{"formula": "GaSb containing 10^18 Zn atoms/cm³, grown at 700 °C and anion richness 1 (0 = anion-poor, 1 = anion-rich)", "xc": "VASP (PBEsol)", "remark": "in holes, at the solubility limit", "log10 of the doping limit per cubic centimeter": 20.81}
{"formula": "MoS2 with 30% WS2, doped with 10^20.7 cm⁻³ Nb, grown at 1100 °C with anion share 0.88 and 10^−4 bar of hydrogen, annealed at 675 °C", "xc": "VASP (PBEsol with hybrid band edges)", "remark": "hydrogen from H2 or its compound with the anion, whichever gives it the lower chemical potential", "log₁₀(p/cm⁻³)": 20.70, "log10 dopant solubility [cm^-3]": 20.55, "supersaturation of the dopant [eV]": 0.109}
{"formula": "CaAuSb", "sg": "P6₃/mmc", "xc": "PBE", "crystallographic density Dx [g/cm³]": 7.59, "energy above the convex hull of competing phases [meV/atom]": -128, "E_coh per atom [eV/atom]": 3.36, "DOS(EF) [per eV per atom]": 0.07}
{"formula": "Ti₆Nb₄Al₃Sn₃", "sg": "P6̄2m", "xc": "r2SCAN", "net magnetic moment μ [μB/atom]": 0.0}
{"formula": "UPS", "sg": "P4/nmm", "measured": "saturation moment per atom = 0.3467 μB (5 K, spontaneous moment from easy-axis magnetisation)", "xc": "r2SCAN", "remark": "the magnetic order is undecided", "net magnetic moment μ [μB/atom]": 0.8}
{"formula": "BaHg₂ZnS₄", "sg": "I222", "xc": "G0W0 from r2SCAN", "quasi-particle gap from single-shot GW [eV]": 2.35}
{"formula": "Tl₂Ge₂SiS₅", "sg": "C2", "xc": "the learned potential PET-MAD, at its own relaxed structure and not DFT's", "MLIP-relaxed volume [Å³/atom]": 27.55, "formation energy (MLIP relaxation, no DFT) [eV/atom]": -0.428, "ML-predicted energy above hull at the ML-relaxed geometry [meV/atom]": 133}
{"formula": "rhombohedral Ni₃S₂(213̄1) slab", "case": "without spin polarization", "xc": "PBE", "surface energy [J m-2]": 0.8}
{"formula": "TcFeAl₄", "sg": "F222", "xc": "r2SCAN", "largest atom-resolved magnetic moment [Bohr magnetons]": 1.72, "saturation magnetization [T]": 0.14, "unsigned degree of spin polarisation at EF [%]": 97, "energy by which FM order is favored over the best competing order [meV per magnetic atom]": 25}
{"formula": "ThRu", "sg": "Pm3̄m", "xc": "PBE", "crystallographic density Dx [g/cm³]": 12.34, "energy above the convex hull of competing phases [meV/atom]": 198, "E_coh per atom [eV/atom]": 6.83, "DOS(EF) [per eV per atom]": 0.83}
{"formula": "BaAs₄O₆Te", "sg": "P6/mmm", "xc": "r2SCAN+rVV10", "cell volume per atom [Å³/atom]": 17}
{"formula": "full-Heusler Rh₂ZrSn(1 1 0) slab", "xc": "r2SCAN", "vacuum work function [eV]": 4.0}
{"formula": "Ag₆Cr₂O₉", "sg": "Fm3̄m", "case": "point defect V_O (q = 0), O-rich regime", "xc": "r2SCAN+U", "ΔEf [eV]": -0.3}
{"formula": "1.1-µm-thick AlAs doped at 5×10¹⁶ cm⁻³", "xc": "PBEsol", "mixing energy relative to the binary end members [meV/atom]": 0.0}
{"formula": "RbGaMo₂O₈", "sg": "P3̄m1", "xc": "r2SCAN", "crystallographic density Dx [g/cm³]": 3.81, "energy above the convex hull of competing phases [meV/atom]": -7, "E_coh per atom [eV/atom]": 5.30}
{"formula": "tetragonal scheelite BiVO4", "sg": "I41/a", "xc": "r2SCAN with spin-orbit coupling", "r2SCAN spin splitting at the valence band maximum [meV]": 0.000, "Rashba parameter at the VBM (r2SCAN) [eV Å]": 0.00, "r2SCAN spin splitting at the conduction band minimum [meV]": 0.000, "Rashba parameter at the conduction band minimum (r2SCAN) [eV Å]": 0.00, "valence-band-edge valley splitting calculated with r²SCAN [meV]": 0.000}